C8H10N8O4Zn2 (C2/c): calculated and measured properties

Volume
- measured: 12.49 Å³/atom (293 K, diffraction)
- calculated, r2SCAN+rVV10: 12.27 Å³/atom